Task: estimate the GGA-PBE result for L12-ordered Fe3Pt.
Answer: magnetic moment per atom 2.14 μB/atom
Measurements on Fe3Pt (Pm-3m) find a saturation moment per atom of 2.24 μB (Cu3Au type, 0 K, ordered state).

Q: What does GGA-PBEsol give for Fe3PtNi8 [Pmmm] (+3% biaxial strain in (001), no Poisson relaxation)?
A: The magnetic moment per atom is 1.18 μB/atom.

Q: What does GGA-PBEsol give for MnFeCoNi [Pmm2] (under biaxial strain of -1.6% in the (001) plane)?
A: The magnetic moment per atom is 0.90 μB/atom.
Measurements on unstrained MnFeCoNi (fcc, Fm-3m) find a saturation moment per atom of 0.19 μB (as-cast, not at 0 K).

Q: What does PW91 give for CrAu4 [I4/m] (uniaxial [100] strain of +1%)?
A: The magnetic moment per atom is 0.77 μB/atom.

Q: What does GGA-PBEsol give for Li2FeCoO4 [I-4m2] (remark: doubtful)?
A: The magnetic moment per atom is 0.45 μB/atom.

Task: estimate the PBE+U result for Rb2K4Cr2O7 [P21/c].
Answer: magnetic moment per atom 0.00 μB/atom

Task: estimate the r²SCAN result for LiVTe2 [R-3m].
Answer: magnetic moment per atom 0.51 μB/atom

Q: What does revPBE give for Pd5Co3Ni2 [Cmmm]?
A: The magnetic moment per atom is 0.91 μB/atom.

Task: estimate the GGA-PBE result for CoNiTi2O6 [R3] (+1.5% uniaxial strain along [0001]).
Answer: magnetic moment per atom 0.50 μB/atom

Q: What does DFT-LDA give for a 2D sheet of MnPS3 (using the MnPSe3 cell parameters)?
A: The magnetic moment per atom is 0.99 μB/atom.

Q: What does r²SCAN give for WTi3O8 [Cmmm]?
A: The magnetic moment per atom is 0.16 μB/atom.

Q: What does GGA-PBE give for Sr2ZrCrO6 [P4/mmm]?
A: The magnetic moment per atom is 0.20 μB/atom.

Q: What does GGA-PBEsol give for Mn2Fe3Ni7 [Fmmm]?
A: The magnetic moment per atom is 1.46 μB/atom.

Task: estimate the WC result for HfCu3O4 [P2/m] (at 1.5 GPa).
Answer: magnetic moment per atom 0.12 μB/atom

Q: What does PBE+U give for CsGd2Ag3Te5 [Cmcm]?
A: The magnetic moment per atom is 0.00 μB/atom.

Task: estimate the DFT-LDA result for Mg3Mn [Pm-3m].
Answer: magnetic moment per atom 0.81 μB/atom

Task: estimate the PBE+U result for EuZnSe2 [Pnma].
Answer: magnetic moment per atom 0.00 μB/atom

Q: What does AM05 give for Li2MnV3O8 [R3m] (P = 2 GPa, initial space group R3)?
A: The magnetic moment per atom is 0.56 μB/atom.

Q: What does GGA-PBE give for a 2D sheet of NiO (uniaxial ΔL/L_0 = -1.6% along the in-plane direction orthogonal to a shortest lattice vector)?
A: The magnetic moment per atom is 0.58 μB/atom.

Task: estimate the GGA-PBEsol result for CaLaRu2O6 [Fm-3m] (using the BaLaRu2O6 cell parameters).
Answer: magnetic moment per atom 0.33 μB/atom

Q: What does PW91 give for Fe4Co3Ni [P4/mmm] (uniaxial [110] strain of +1.5%)?
A: The magnetic moment per atom is 2.12 μB/atom.

Task: estimate the RPBE result for C15 ZrFe2 [Fd-3m].
Answer: magnetic moment per atom 1.00 μB/atom
As measured, it has a net moment of 1.05 μB/atom (at 4.2 K).

Task: estimate the MS2 result for MnFeGa2 [P4/mmm].
Answer: magnetic moment per atom 1.11 μB/atom

Q: What does GGA-PBEsol give for cubic Sr2NiWO6 [Fm-3m] (-2.4% biaxial strain in (111), no Poisson relaxation)?
A: The magnetic moment per atom is 0.20 μB/atom.

Q: What does PW91 give for FeGa2Te4 [P-42m]?
A: The magnetic moment per atom is 0.00 μB/atom.

Q: What does DFT-LDA give for LiFeNb2O6 [Pmm2] (pressure: 8 GPa)?
A: The magnetic moment per atom is 0.32 μB/atom.

Task: estimate the r²SCAN result for BaCrF5 [P212121].
Answer: magnetic moment per atom 0.43 μB/atom

Task: estimate the GGA-PBE result for K4NiBi2 [C2221].
Answer: magnetic moment per atom 0.00 μB/atom

Q: What does r²SCAN give for Fe3Ni4 [C2/m] (under biaxial strain of -3% in the (100) plane)?
A: The magnetic moment per atom is 1.60 μB/atom.

Q: What does GGA-PBE give for Mn6AuGaC2 [P4/mmm] (under biaxial strain of +1% in the (100) plane)?
A: The magnetic moment per atom is 1.45 μB/atom.

Task: estimate the PBE+U result for LiBiV2O7 [P2_1].
Answer: magnetic moment per atom 0.00 μB/atom

Q: What does WC give for BaFeF4 [Cmc2_1] (ferromagnetic (001) sheets with alternating magnetization)?
A: The magnetic moment per atom is 0.00 μB/atom.